First-principles data

## RbCu2VS4 [Ama2]
hybrid DFT (HSE06) results
calculated smallest valence-to-conduction band separation at the same k-point: 2.22 eV
calculated band gap including spin-orbit coupling: 2.12 eV
observed: band gap 1.45 eV (optical measurement)

## K4GeSe4 [P-43n]
hybrid DFT (HSE06) results
calculated smallest valence-to-conduction band separation at the same k-point: 3.23 eV
calculated band gap including spin-orbit coupling: 3.18 eV
observed: K4GeSe4 (cubic): band gap 2.46 eV

## ScInSe2 [R-3m]
hybrid DFT (HSE06) results
calculated smallest valence-to-conduction band separation at the same k-point: 1.46 eV

## ZnGa2SiN4 [I-42m]
hybrid DFT (HSE06) results
calculated smallest valence-to-conduction band separation at the same k-point: 3.94 eV
calculated band gap including spin-orbit coupling: 3.94 eV

## GdRuO4 [C2/c]
hybrid DFT (HSE06) results
calculated smallest valence-to-conduction band separation at the same k-point: 2.27 eV
calculated band gap including spin-orbit coupling: 2.18 eV

## ordered ZnTe0.8Se0.2 [I-4]
r²SCAN+rVV10 results
calculated smallest valence-to-conduction band separation at the same k-point: 1.79 eV

## Mg2InPN4 [Pmn21]
DFT (r2SCAN) results
calculated smallest valence-to-conduction band separation at the same k-point: 2.36 eV

## HfSnO4 [P2/c]
hybrid DFT (HSE06) results
calculated smallest valence-to-conduction band separation at the same k-point: 5.32 eV

## K2AgAs [Cmcm]
hybrid DFT (HSE06) results
calculated smallest valence-to-conduction band separation at the same k-point: 1.88 eV
calculated band gap including spin-orbit coupling: 1.72 eV
density ρ: 3.55 g/cm3
E_hull (compound itself excluded from the hull): -37 meV atom⁻¹

## SiTe [Pnma]
hybrid DFT (HSE06) results
calculated smallest valence-to-conduction band separation at the same k-point: 0.35 eV
calculated band gap including spin-orbit coupling: 0.30 eV
observed: SiTe (amorphous): optical gap 1.24 eV (mobility edge to mobility edge transition, pump-probe reflectivity)